Calculated properties

In3CdCo4 (space group P4/mmm) / OFR2 (remark: doubtful: it includes the strain energy of another functional's geometry) / energy of formation: 0.19 eV per atom
Hf2ZrN (space group P4/nmm) / DFT-HSE06 / bulk modulus: 152 GPa
AlIn2As2Sb (space group P-3m1), at the lattice parameters of In2AlP2Sb / DFT-HSE06 / density of states within about 0.2 eV of the Fermi level: 0.337 states/eV per atom
Ga2Pd4CdMg (space group P4/mmm) / DFT (LDA) / density of states within about 0.2 eV of the Fermi level: 0.399 states/eV per atom
Nb2CrHfC4 (space group C2/m), ferromagnetic configuration / DFT-PBEsol / calculated band gap: 0.00 eV
TiAgCu4Co2 (space group Pmm2) / MACE-MPA-0 (machine-learned potential) / energy of formation: 0.05 eV per atom
C12H8N2Te4 (space group P-1) / r2SCAN+D3(BJ)-ATM / volume: 13.1 Å³ per atom
Pd5NbSi (space group P4/mmm) / PBEsol+DMFT / largest lasting moment of a d shell in the paramagnet: 0.411 μB / largest instantaneous moment of a d shell: 1.787 μB / mass enhancement of the quasiparticles: 1.158
Ta2Ru4CuNi (space group P4/mmm) / TM (remark: doubtful: it includes the strain energy of another functional's geometry) / energy of formation: -0.20 eV per atom
CrAlCa2F10 (space group P-1), 6 GPa / DFT-r2SCAN / volume: 11.6 Å³ per atom
AgMnF3 (space group Pm-3m) / DFT-PBEsol / density of states within about 0.2 eV of the Fermi level: 0.206 states/eV per atom / spin polarisation near the Fermi level: 69.27 % / shear modulus (Hill average): 17.11 GPa / Young's modulus (Hill average): 48.07 GPa / elastic constant C11: 123.8 GPa / elastic constant C12: 64.12 GPa
YCo2Mg3 (space group P6/mmm) / HSE03 / lowest optical phonon at the zone centre (negative if imaginary): 84.28 cm⁻¹
CoCdSe2 (space group P-4m2) / r2SCAN+rVV10 (remark: not the ground state) / elastic constant C33: 20.74 GPa / elastic constant C44: 14.89 GPa / largest spin moment on one atom: 2.519 μB / Poisson's ratio (Hill average): 0.293
GaIn3P4 (space group Amm2), (001)-plane biaxial strain: +1.5% / HSE06@PBE / calculated smallest direct gap: 1.139 eV [experimental value: In0.75Ga0.25P (P63mc): band gap = 1.6 eV (nanostructure, 10 K, photoluminescence assigned to band-to-band emission)]
Y2FeC (space group Immm), spins alternating (001) planes / DFT-r2SCAN / volume: 20.8 Å³ per atom
Mo4TaNi (space group Cmmm) / DFT-r2SCAN / density: 11.23 g/cm³ / mean distance to the nearest neighbour: 2.674 Å / lattice constant a: 4.486 Å / lattice constant b: 9.310 Å / lattice constant c: 4.413 Å / mean distance from the Ni site to its 8 nearest neighbours: 2.737 Å
Cl3F (space group Cmc21) / rev-vdW-DF2 / hole mass (harmonic mean over directions): 3.205 m_e
MnRu2In3 (space group P4/mmm), on the lattice of MnCo2In3 / DFT-HSE06 / density of states within about 0.2 eV of the Fermi level: 0.430 states/eV per atom / spin polarisation near the Fermi level: -36.29 % / largest spin moment on one atom: 3.771 μB
SnCdRb2Te4 (space group I-42m) / DFT-r2SCAN / lowest optical phonon at the zone centre (negative if imaginary): 41.72 cm⁻¹
Al2PdFe (space group P4/mmm) / RPA@PBEsol (remark: doubtful: it includes the strain energy of another functional's geometry) / energy of formation: -0.62 eV per atom
Hg8Ge (space group I4/mmm), on the lattice of Au8Ge / DFT-HSE06 (remark: doubtful) / density of states within about 0.2 eV of the Fermi level: 0.229 states/eV per atom
VMnFeGa (space group F-43m) / rVV10 / density of states within about 0.2 eV of the Fermi level: 0.704 states/eV per atom / mean Fermi velocity: 1.869 10⁵ m/s / spin polarisation near the Fermi level: -83.92 % / shear modulus (Hill average): 106.4 GPa / Young's modulus (Hill average): 272.8 GPa / elastic constant C11: 310.7 GPa
AgCo4Ti3 (space group P3m1) / EAM (force field) (remark: without LO-TO splitting) / top optical phonon: 308 cm⁻¹
Al3GaMn4 (space group Pmmm), ferromagnetic (010) planes stacked antiferromagnetically / MVS / net moment: 0.00 μB per atom
Sr3NbFe2O9 (space group P-3m1) / PBEsol+SOC / net moment: 0.44 μB per atom
ZnS (space group P3m1), (10-10)-plane biaxial strain: -1% / DFT-r2SCAN / lattice constant c: 30.80 Å / density: 4.189 g/cm³ / mean distance to the nearest neighbour: 2.320 Å / shortest distance from S to its first shell of neighbours: 2.318 Å / longest distance from S to its first shell of neighbours: 2.332 Å / strain normal to the (10-10) plane: 0.802 % [experimental value: unstrained ZnS (phase not stated): density = 3980 kg/m³ (298 K)]
Zn2Hg3Te5 (space group Cm) / PET-OMat-S (machine-learned potential) / bulk modulus: 36 GPa
GaIn4N5 (space group I-4m2) / DFT-r2SCAN / bulk modulus: 148 GPa
MnAl3 (space group P42/mnm), +0.8% biaxial strain in the (001) plane / DFT-PBEsol / strain normal to the (001) plane: -1.035 %
RuTiZrPb3O9 (space group Amm2), (100)-plane biaxial strain: +1.2% / DFT-r2SCAN / density of states within about 0.4 eV of the Fermi level: 0.120 states/eV per atom / spin polarisation near the Fermi level: -90.74 % / largest spin moment on one atom: 1.216 μB / energy relative to the unstrained cell: 2.669 meV/atom / mean in-plane stress, positive in tension: 2.598 GPa
Nb2HfN (space group P4/nmm) / PET-OMAD-S (machine-learned potential) / energy of formation: -0.93 eV per atom
GaInLi2Se2Te2 (space group C2) / DFT-HSE06 / lattice constant a: 8.736 Å / lattice constant b: 11.75 Å / lattice constant c: 6.077 Å / density: 4.535 g/cm³ / mean distance to the nearest neighbour: 2.542 Å